First-principles data

compound & space group & case & theory & volume [Å³/atom] & measured \\
\hline
orthorhombic Ca$_3$Pd$_2$Ga$_9$ & Immm, #71 & - & r2SCAN+rVV10 & 18.2 & - \\
orthorhombic Mn$_7$C$_3$ & Pnma, #62 & - & r²SCAN & 10.2 & volume = 9.47 Å³/atom (diffraction) \\
LiCu15Zn8Ge8S32 & P-4 & - & r2SCANh & 18.6 & - \\
tetragonal LiZn$_2$GaS$_4$ & I-42m, #121 & - & HSE06 & 20.0 & - \\
monoclinic Li$_2$CoAlO$_4$ & C2/m, #12 & - & r2SCAN+rVV10 & 7.9 & - \\
trigonal Hf$_{20}$Si$_{12}$ON$_3$ & P-31m, #162 & without spin polarization & r²SCAN & 16.1 & - \\
L12 scandium trialuminide & Pm-3m, #221 & - & r²SCAN & 17.0 & - \\
monoclinic Sc$_{12}$Fe$_{12}$B$_{48}$F & P2/m, #10 & without spin polarization & r²SCAN & 8.6 & - \\